Calculated properties

crystal, symmetry, system, theory, remark, result, measured
double perovskite Cs2AgAuCl6(100), No. 139, 14.4 Å film, DFT (LDA), -, calculated smallest direct gap 1.240 eV, -
tetragonal La4GeAs2, No. 122, -, hybrid DFT (HSE06), -, DOS near EF (about ±0.4 eV) 0.721 states/eV per atom, -
monoclinic Cd4TeS2Se, No. 8, -, LAK, doubtful: it includes the strain energy of another functional's geometry, formation energy per atom -0.79 eV atom⁻¹, -
hexagonal CaHfCu4Al2, No. 187, "neutral Ca antisite on the Hf site, 32-atom cell, from the pure elements", r2SCAN+SOC, doubtful: it includes the strain energy of another functional's geometry, E_f 1.06 eV, -
monoclinic CdZnSSe, No. 6, -, DFT-PBEsol, -, average volume per atom 23.5 Å³/atom, -
MnO2, Pnnm, -, DFT-PBEsol, -, DOS near EF (about ±0.4 eV) 0.271 states/eV per atom; largest atomic spin magnetic moment 2.254 Bohr magnetons, MnO2 (P42/mnm): ordered moment 2.34 μB (for Mn)
tetragonal CaAg2SnS4(100), No. 121, 15.3 Å film, vdW-DF2, -, valence band maximum below the vacuum level 6.03 eV, -
trigonal KNaTeBr6(11-20), No. 149, 11.0 Å film, hybrid DFT (HSE06), -, valence band maximum below the vacuum level 6.83 eV, -
tetragonal TiVC, No. 109, -, vdW-DF-cx, doubtful: it includes the strain energy of another functional's geometry, formation energy per atom -0.61 eV atom⁻¹, -
Na2LiScCl6, R3, "Sr substituting for Na (site 2 of 2), 1 in 6", DFT (r2SCAN), -, total spin moment per cell 1 Bohr magnetons; largest atomic spin magnetic moment 0.375 Bohr magnetons, -
6H-BaRuO3, No. 194, "Cu substitutional on Ru (site 2 of 2), 1 in 6", DFT (r2SCAN), "doubtful: the cells may be in different spin or electronic states, so their differences needn't come from the stated change", DOS near EF (about ±0.4 eV) 0.336 states/eV per atom, -
tetragonal SnPb7S2Se4Te2, No. 139, -, DFT (LDA), doubtful: it includes the strain energy of another functional's geometry, excess enthalpy over a mechanical mixture of P4/mmm Sn4SSe2Te and P4/mmm Pb4SSe2Te 7.334 meV atom⁻¹, -
SrV3O7, Pmmn, -, r2SCAN0, -, calculated max. energy gap near EF 4.894 eV; calculated HOMO-LUMO energy gap ΔEHL 4.894 eV; largest atomic spin magnetic moment 0.795 Bohr magnetons, -
orthorhombic Cu2SnSSe2(110), No. 36, 11.8 Å film, PET-OMat-S (machine-learned potential), -, surface formation energy 0.30 J m⁻², -
trigonal Ti2Ge, No. 157, -, DFT-PBEsol, -, DOS near EF (about ±0.4 eV) 0.712 states/eV per atom, -
rhombohedral Zr2AlC(11-20), No. 166, 6.6 Å film, DFT-PBEsol, -, surface formation energy 2.28 J m⁻², -